Simulation summary

trigonal Al$_{2}$PSb in P3m1, (11$\bar{2}$0) facet, 8.2 Å thick layer by HSE06@PBE → calculated smallest direct gap 1.826 eV
rhombohedral AlCdInO$_{4}$ in R3m, (11$\bar{2}$0) facet, 5.0 Å thick layer by PBEsol+D3(BJ) → calculated smallest direct gap 0.888 eV
orthorhombic AlAs$_{5}$Ga$_{3}$In in Imm2 by HSEsol → calculated smallest direct gap 1.223 eV
monoclinic Cd$_{3}$MgS$_{2}$Se$_{2}$ in Cm, (010) facet, 8.4 Å thick layer by HSE06@PBE → calculated smallest direct gap 2.715 eV
monoclinic S$_{2}$SeZr in Pm, freestanding sheet, 2 layers thick by LDA → calculated smallest direct gap 0.625 eV
hexagonal AgCl in P6$_{3}$mc, (10$\bar{1}$0) facet, 3.6 Å thick layer by HSE06@PBE → calculated smallest direct gap 3.293 eV; vs measured: bulk AgCl (Fm-3m): smallest direct gap = 5.15 eV (single crystal, direct transition at zone centre)
monoclinic Ag$_{2}$AlAs$_{2}$GaI$_{2}$ in C2, (100) facet, 9.2 Å thick layer by HSE06@PBE → calculated smallest direct gap 1.484 eV
rhombohedral Ga$_{4}$InSb$_{5}$ in R3m, (11$\bar{2}$0) facet, 4.4 Å thick layer by GGA-PBEsol → calculated smallest direct gap 1.235 eV
orthorhombic GeSi in Ama2, (100) facet, film thickness: 5.9 Å, termination: H by PBE0@PBE → calculated smallest direct gap 2.757 eV
rhombohedral Pb$_{2}$SSe in R$\bar{3}$m, (11$\bar{2}$0) facet, 4.3 Å thick layer by GGA-PBEsol → calculated smallest direct gap 1.828 eV; vs measured: bulk PbS0.5Se0.5 (alloy, Fm-3m): band gap = 0.33 eV (300 K)
hexagonal CCaFKO$_{3}$ in P$\bar{6}$m2 by HSE06@PBE → calculated smallest direct gap 6.104 eV
monoclinic Se$_{6}$SnTiZr in Cm by r2SCAN+rVV10 → calculated smallest direct gap 0.684 eV
rhombohedral In$_{2}$SSe in R3m, freestanding sheet, 2 layers thick by PBE0@PBE → calculated smallest direct gap 2.491 eV
rhombohedral In$_{5}$P$_{3}$Sb$_{2}$ in R3m, (11$\bar{2}$0) facet, 8.7 Å thick layer by r2SCAN+D4 → calculated smallest direct gap 1.319 eV
monoclinic BiSbSe$_{2}$Te in P2/m, freestanding sheet, 2 layers thick by HSE06@PBE → calculated smallest direct gap 0.933 eV; vs measured: bulk BiSbSe2Te (alloy, R-3m): band gap = 0.26 eV (5 K, onset of infrared transmittance)
ZnSnAsSb in R3m, (11-20) surface, 10.6 Å film by rev-vdW-DF2 → calculated smallest direct gap 0.413 eV
rhombohedral SSe$_{5}$Sn$_{3}$ in R3, freestanding sheet, layer number N = 1 by PBE+rVV10L → calculated smallest direct gap 1.195 eV; vs measured: bulk SSe5Sn3 (alloy, P-3m1): optical gap = 1.41 eV (300 K, piezoreflectance)
trigonal SSeW in P$\bar{3}$m1, freestanding sheet, 2 layers thick by PW91 → calculated smallest direct gap 1.787 eV; vs measured: SSeW (alloy, P63/mmc): optical gap = 1.77 eV (1 layer, micro-photoluminescence peak)
tetragonal Pb4AgO4Cl in P4/n by optB88-vdW → calculated smallest direct gap 2.519 eV
delafossite AgAlO$_{2}$ in R$\bar{3}$m, (11$\bar{2}$0) facet, 7.2 Å thick layer by HSE06@PBE → calculated smallest direct gap 2.774 eV
As$_{2}$GaIn, (100)-oriented film, t$_{film}$ ≈ 12 Å, surface ∥ parent {11-20}_hex by PBEsol+D3(BJ) → calculated smallest direct gap 0.889 eV
4H-SZn in P6$_{3}$mc, (11$\bar{2}$0) facet, 3.8 Å thick layer by GGA-PBE → calculated smallest direct gap 3.614 eV; vs measured: bulk SZn (4H, P63mc): band gap = 3.85 eV
rutile HfO2 in P42/mnm by HSE06@PBE → calculated smallest direct gap 5.735 eV; vs measured: HfO2 (monoclinic, P21/c): smallest direct gap = 5.61 eV (powder, 300 K, diffuse reflectance)
rhombohedral Al$_{2}$AsSb in R3m, (11$\bar{2}$0) facet, 14.6 Å thick layer by WC → calculated smallest direct gap 0.904 eV